Simulation summary

| Compound | Space group | System | Functional | Remark | Calculated electronic band gap [eV] | experimental value |
|---|---|---|---|---|---|---|
| C$_7$H$_9$NO$_2$Se | P1, No. 1 | +2.4% uniaxial strain along [001] | TASK | - | 4.95 | - |
| PbSe$_3$Sn$_2$ | P$\bar{3}$m1, No. 164 | - | HSE | - | 0.00 | - |
| CrSe$_2$Te$_4$W$_2$ | P3m1, No. 156 | no spin | vdW-DF-cx | - | 0.00 | - |
| CoPtNi2Ge2 | P4mm | - | SCAN+rVV10 | - | 0.00 | - |
| Li2AgTaSeS3 | Cc | - | GGA-PBEsol | - | 0.82 | - |
| Fe$_2$Ir$_4$Pt$_3$ | C2/m, No. 12 | - | GGA-PBEsol | not the ground state | 0.00 | - |
| Ca8Co | Fm-3m | -1.5% uniaxial strain along [110] | HSE12s | - | 0.00 | - |
| CdPb$_2$S$_2$Se | Imm2, No. 44 | +1.5% shear strain between [001] and [100] | r²SCAN | - | 0.79 | - |
| orthorhombic AgCNS | Pnnm | +2% uniaxial strain along [001] | r²SCAN | - | 2.72 | AgCNS (C2/c): band gap = 3.4 eV (powder, nanostructure, diffuse reflectance) |
| BiRhSe | P2$_1$3, No. 198 | +2% biaxial strain in the (111) plane | sX-LDA | - | 0.30 | - |
| Mg2GaSbN4 | Pmc21 | - | vdW-DF2 | - | 1.07 | - |
| LaNaO$_6$Ti$_2$ | P4/mmm, No. 123 | +1% biaxial strain in the (100) plane | rev-vdW-DF2 | - | 1.87 | - |
| Ge$_3$PbTe$_4$ | R3m, No. 160 | at 2 GPa | MS2 | - | 0.24 | - |
| BeCP$_2$ | I$\bar{4}$2d, No. 122 | - | evGW0@PBEsol | - | 1.78 | - |
| Ag$_5$Mn$_3$ | P2/m, No. 10 | - | r²SCAN | - | 0.00 | - |
| Sr2MgSe3 | P-3m1 | on the lattice of Sr2MgS3 | HSE | - | 2.69 | - |
| BiCuTe$_3$ | Cmc2$_1$, No. 36 | - | HSE | - | 0.74 | - |
| C$_4$H$_{12}$Ag$_2$N$_4$O$_8$Pt | P2$_1$/c, No. 14 | at 1 GPa | DD-RSH-CAM | - | 5.01 | - |
| Pt$_2$Se$_5$TeTi | P3m1, No. 156 | - | r²SCAN+SOC | - | 0.00 | - |
| Fe4STe3 | P4mm | - | TPSS | - | 0.00 | - |
| CuIn3P2Te2 | P-4m2 | - | HSE | - | 0.81 | - |
| beta1-F$_6$K$_2$U | - | - | BEEF-vdW | - | 0.42 | - |
| O1-NiO$_2$ | - | - | PBEsol0 | - | 3.47 | - |
| AlGa$_4$InO$_{12}$Sc$_2$ | C2, No. 5 | -1% uniaxial strain along [100] | r²SCAN | - | 3.35 | - |
| Ni3Ag2Ga | Cmmm | - | r²SCAN | - | 0.00 | - |
| MgTlAlTe4 | I-4 | on the lattice of MgInAlTe4 | PBE0 | - | 1.85 | - |
| Cl$_6$KNa$_2$Y | R3, No. 146 | -1.5% biaxial strain in the (0001) plane | MN12-SX | - | 6.24 | - |
| Ba$_2$O$_3$Zn | Immm, No. 71 | -1% uniaxial strain along [100] | DSH | - | 3.27 | - |
| La$_2$Pt$_3$RhSn$_4$ | P$\bar{4}$m2, No. 115 | at 4 GPa | v2-sregTM | - | 0.00 | - |
| Sr3NiSb2O9 | P-3m1 | - | HSE | - | 2.21 | - |
| MgTl2HfTe4 | P4/nbm | - | HSE | - | 1.66 | - |
| Cr$_4$Mn$_3$Ru | Pmmm, No. 47 | - | MS-PBEl | - | 0.00 | - |